DFT results

compound & space group & case & theory & remark & result & measured \\
\hline
Pt2Te3 & R-3m & - & r2SCAN+rVV10 & - & cell volume per atom 24 Å³/atom & volume = 23.54 Å³/atom (diffraction) \\
Ti6Os5Zn & P4/mmm & - & r2SCAN meta-GGA & - & electrical resistivity at 300 K 13 uOhm cm & - \\
BeNbTe & Cmcm & - & anisotropic Eliashberg theory in PBEsol & - & T$_{c}$ (aniso. Eliashberg) 10.8 K & - \\
Sc$_{6}$C$_{2}$O$_{2}$N & C2/m & - & DFT (PBEsol) & - & electrical resistivity due to phonon scattering at 300 K along the least resistive direction 14.07 uOhm cm; resistivity anisotropy ρ$_{max}$/ρ$_{min}$ 2.21; Ziman resistivity ρ$_{e}$-ph at T = 77 K 0.76 uOhm cm; temperature coefficient of the phonon-limited resistivity at 300 K 0.496 % per K; τ$_{Drude}$(300 K) 28.9 fs; PBEsol plasma energy 2.95 eV & - \\
HgZn$_{2}$Be$_{7}$Te$_{10}$ & C2 & - & Boltzmann equation in r2SCAN+rVV10 & - & relative coherence contribution to the lattice thermal conductivity at 300 K (BTE, r2SCAN) 1.97 %; lattice thermal conductivity anisotropy κ$_{max}$/κ$_{min}$ at 300 K (dispersion-corrected r2SCAN) 1.1; minimum over directions of the lattice thermal conductivity (LTC) at 300 K using r²SCAN with a dispersion correction 6.72 W/(m·K); mean phonon Γ/ω (r2SCAN+vdW, 300 K) 0.7 %; orientation-averaged phonon thermal conductivity at 300 K from r²SCAN Boltzmann transport calculations 7.12 W/(m·K) & - \\
CuAu-ordered Ga2SbAs & P-4m2 & (113) surface & r2SCAN+rVV10 & - & surface energy per unit area 0.8 J m⁻² & - \\
KLi$_{3}$Lu$_{4}$Si$_{4}$O$_{16}$ (001) surface & P1 & - & r2SCAN meta-GGA & - & surface energy per unit area 0.9 J m⁻² & - \\
Co$_{2}$Ni$_{13}$ (11-3) surface & P-1 & - & r2SCAN meta-GGA & - & surface energy per unit area 2.2 J m⁻² & - \\
LaRh$_{3}$O$_{6}$ & Cmmm & - & r2SCAN meta-GGA & without scattering by electrons or spins; metallic, and in good metals electrons carry most of the heat; the lattice part leaves out scattering by electrons, so may be too high & κ$_{lat}$ along the a axis at 300 K from the phonon Boltzmann equation in r2SCAN 16.48 W/(m·K); lattice thermal conductivity along the b axis at 300 K (BTE, r2SCAN) 17.88 W/(m·K); lattice thermal conductivity along the c axis at 300 K (BTE, r2SCAN) 20.78 W/(m·K); average lattice thermal conductivity κ$_{L}$ at 300 K without isotope scattering (Boltzmann transport equation, r2SCAN) 18.39 W/(m·K); LTC in the direction of easiest heat flow at 300 K from the phonon Boltzmann equation at the r2SCAN level 20.78 W/(m·K) & - \\
Tl$_{2}$BaSnTe$_{4}$ & Ama2 & - & r2SCAN+rVV10 & - & shear modulus 7 GPa; E-modulus 18 GPa & - \\
Zn$_{2}$Ge$_{2}$AsP$_{3}$ & C2 & - & HSE06 hybrid DFT & - & computed E$_{gap}$ 1.8 eV & - \\
Y$_{4}$Ga$_{2}$N & I4/mmm & - & r2SCAN meta-GGA & - & cell volume per atom 23 Å³/atom & - \\
SrHgSiS$_{4}$ & Pnn2 & - & r2SCAN+rVV10 & - & cell volume per atom 24 Å³/atom & - \\
LiMgZnPS & P3m1 & - & DFT (PBEsol) & - & shear modulus 41 GPa; E-modulus 102 GPa & - \\
Sr$_{4}$Al$_{6}$WO$_{16}$ (110) surface & I-4 & - & r2SCAN meta-GGA & may be polar & surface energy per unit area 1.3 J m⁻² & - \\
Ba$_{3}$Al$_{7}$Si$_{16}$ (110) surface & P-43n & - & r2SCAN meta-GGA & - & vacuum work function 3.6 eV & - \\
AgIr$_{2}$S$_{4}$ & C2/m & - & HSE06 hybrid DFT & - & computed E$_{gap}$ 1.5 eV & - \\
Mg7Si2Bi2 & R-3m & - & r2SCAN meta-GGA & - & shear modulus 31 GPa; E-modulus 78 GPa & - \\
Zr$_{2}$CoNiGeSb (01-12) surface & R3m & no spin & r2SCAN meta-GGA & may be polar & surface energy per unit area 2.0 J m⁻² & - \\
CuBO$_{2}$ & I-42d & - & r2SCAN+U & - & shear modulus 92 GPa; E-modulus 242 GPa & - \\
niobium monoselenide (10-11) surface & R-3m & - & r2SCAN meta-GGA & perhaps lowered by a distortion & surface energy per unit area 0.7 J m⁻² & - \\
Tm$_{11}$S$_{14}$ & P-1 & - & r2SCAN meta-GGA & - & cell volume per atom 22 Å³/atom & - \\
Nb$_{4}$WSi$_{3}$ (321) surface & I4/mcm & - & r2SCAN meta-GGA & - & vacuum work function 4.3 eV & - \\
GeMo$_{2}$O$_{6}$ & P4$_{2}$/mnm & - & r2SCAN+rVV10 & - & average 400–700 nm optical absorption per particle volume for a small spherical nanoparticle in water 5.0 μm² per μm³ & - \\
alpha-boric oxide & P3$_{1}$21 & - & HSE06 hybrid DFT & - & computed E$_{g}$^dir 8.71 eV & - \\
LiCu & Pm-3m & - & r2SCAN, for the best-conducting or the mean polarisation & - & energy of the lowest-lying plasmon mode for the most conducting or the mean polarization 7.57 eV & - \\
Ba$_{2}$CuO$_{3}$ & P4$_{2}$/mmc & - & r2SCAN+U & - & formation enthalpy -2.2 eV/atom & - \\
Na$_{3}$Li$_{2}$CaNbNiAs$_{4}$ & P1 & - & r2SCAN+rVV10 & - & formation enthalpy -0.8 eV/atom & - \\
NaSc3S4 & R-3m, no. 166 & (01-18) facet & r2SCAN meta-GGA & - & surface energy per unit area 0.5 J m⁻² & - \\
Nb2O5 & C2 & - & r2SCAN meta-GGA & - & cell volume per atom 11 Å³/atom & Nb2O5 (C2/c): volume = 11.91 Å³/atom (diffraction) \\
FeAlN$_{2}$ & P-4m2 & - & HSE06 hybrid DFT & - & computed E$_{g}$^dir 2.53 eV & - \\
ZnSn$_{2}$O$_{3}$ & Imm2 & - & r2SCAN+rVV10 & - & formation enthalpy -1.4 eV/atom & - \\